DFT results

r²SCANh predicts that ordered Mg₀.₄Zn₀.₆Se₀.₈Te₀.₂ (space group R3m) has a calculated minimum vertical band gap of 1.660 eV.
HSEsol gives Ga₄BSb₅ (space group I4̄m2) a calculated minimum vertical band gap of 0.451 eV.
DFT (r2SCAN) gives Mo₄N₃ (space group Cmmm) a DOS within ~0.2 eV of EF of 0.458 states/eV per atom.
PET-OMAD-S (machine-learned potential) gives InGa2P2Bi (space group Cm) an E_form of -0.15 eV per atom.
SCAN+rVV10 predicts that SrPdCd₄ (space group P6̄m2) (on the lattice of SrPdAg4) has a DOS within ~0.2 eV of EF of 0.489 states/eV per atom.
RS-DDH predicts that ordered SrTe₀.₂₅Se₀.₇₅ (space group R3̄m) has a calculated minimum vertical band gap of 3.599 eV.
DFT (r2SCAN) predicts that SrB₂C₂ (space group I4/mcm) has a mass density of 3.734 g cm⁻³, an avg. NN distance rNN of 1.808 Å, a lattice constant a of 5.395 Å, a unit cell dimension c of 8.144 Å and a mean bond length between the Sr site and its 16 nearest neighbours of 2.895 Å.
hybrid DFT (HSE06) gives IrIn6 (space group P4/mmm) (+3% biaxial strain in the (110) plane, other dimensions held) a calculated electronic band gap of 0.00 eV.
DFT (r2SCAN) predicts that Al₅C₃N (space group P6₃mc) (-0.5% uniaxial strain along [11-20]) has a lattice constant a of 3.289 Å, a unit cell dimension c of 21.70 Å, a mass density of 3.032 g cm⁻³, an avg. NN distance rNN of 1.921 Å, a min. C–1NN distance of 1.887 Å and a maximum first-shell bond length around carbon of 2.185 Å. Experimentally, unstrained Al5C3N (E9_4 type, P63mc) has a = 3.29, c = 21.64 Å. Experimentally, unstrained Al5C3N (P63mc) has a density of 3.039 g/cm³ (X-ray density, X-ray diffraction).
DFT (PBEsol) predicts that SrAlPt₂Sn (space group I4̄m2) has an E_form of -0.82 eV per atom.
DFT (PBEsol) gives marcasite-type RuSb₂ (space group Pnnm) a bulk elastic modulus of 132 GPa.
GW (G0W0@r²SCAN) predicts that hexagonal BaBr2 (space group P-62m) (-1.5% uniaxial strain along [1-100]) has a calculated minimum vertical band gap of 6.097 eV.
MS2 predicts that CaMg₂NAs (space group P4/mmm) has an E_form of -0.90 eV per atom.
DFT (PBEsol) gives ScRhCuZn (space group F-43m) a cell volume per atom of 14.5 A^3/atom.
LDA (VWN) gives RhAu₃ (space group Pm3̄m) (remark: doubtful: it includes the strain energy of another functional's geometry) a ΔE_mix vs. Fm3̄m Au and Fm3̄m Rh of 160.3 meV atom⁻¹.
DFT (r2SCAN) predicts that Hf₃C₂N (space group I4/mmm) has a mass density of 13.09 g cm⁻³, an avg. NN distance rNN of 2.285 Å, a lattice constant a of 3.247 Å, a unit cell dimension c of 13.79 Å and a mean bond length between the Hf site and its 6 nearest neighbours of 2.297 Å.
DFT (PBEsol) gives KIn₂F₇ (space group Cmmm) (remark: without LO-TO splitting) a highest phonon wavenumber at q = 0 (without LO–TO splitting) of 525 cm^-1.
DFT (PBEsol) predicts that Ba5Ta4O15 (space group P-3m1) (+2% biaxial strain in the (0001) plane) has a static dielectric constant of 62.0. Measurements on unstrained Ba5Ta4O15 (P-3m1) find a static permittivity of 30.2 (powder, microwave dielectric resonator).
v2-sregTM predicts that TiC (space group P6/mmm) (on the lattice of TiO) has a DOS within ~0.2 eV of EF of 0.664 states/eV per atom.
HISS gives LaLuScCd₃ (space group I4/mmm) a DOS within ~0.4 eV of EF of 0.652 states/eV per atom.
DFT (PBEsol) gives Pb₂Sn₃HgTe₆ (space group Cm) a DOS within ~0.4 eV of EF of 0.305 states/eV per atom, a G_VRH of 19.02 GPa, a Hill Young's modulus EH of 50.23 GPa, a ν_VRH of 0.320, a longitudinal sound speed in the polycrystalline material of 3.053 km s⁻¹ and a transverse sound velocity vt of the polycrystalline aggregate of 1.570 km s⁻¹.
DFT (PBEsol) gives Al₄NPSb₂ (space group Pm) an E_form of -0.32 eV per atom.
DFT (r2SCAN) gives ScBiSe₃ (space group P2₁/m) an E_form of -1.18 eV per atom.
HISS gives MgCu2GeTe4 (space group I-42m) (at 6 GPa) a calculated electronic band gap of 1.38 eV.
G0W0+BSE predicts that ordered Ga₀.₂₅Al₀.₇₅N (space group R3m) (at 4 GPa) has an index of refraction at 589 nm (excitons included) of 2.220.
DFT (r2SCAN) gives LaAuS₂ (space group Pnnm) (remark: doubtful) a hole effective mass mh* harmonically averaged over directions of 0.806 m_e.
DFT (PBEsol) predicts that RuPdInGa (space group Pmmm) has a cell volume per atom of 15.2 A^3/atom.
DFT (r2SCAN) gives NaBO₂ (space group Cmc2₁) (-3% uniaxial strain along [010]) an E(ε) − E(0) of 1.898 meV atom⁻¹ and a uniaxial stress (tension positive) of -1.453 GPa.
DFT (LDA) gives BaAl (space group Imma) a DOS within ~0.2 eV of EF of 0.668 states/eV per atom and a Fermi-surface average of vF of 4.719 10⁵ m/s.
DFT (PBEsol) gives ordered Mg₀.₂Cd₀.₈Se₀.₈S₀.₂ (space group P1) (remark: doubtful) a static dielectric constant of 10.0.
r²SCAN+D3(BJ) predicts that ZrTi2S3H3Br3 (space group Cm) has an E_form of -1.28 eV per atom.
DFT (r2SCAN) predicts that GaBAs₂ (space group P4̄m2) (at 3 GPa) has a lattice constant a of 3.625 Å, a unit cell dimension c of 5.317 Å, a mass density of 5.477 g cm⁻³, an avg. NN distance rNN of 2.196 Å, a min. B–1NN distance of 2.139 Å and a maximum first-shell bond length around boron of 2.139 Å.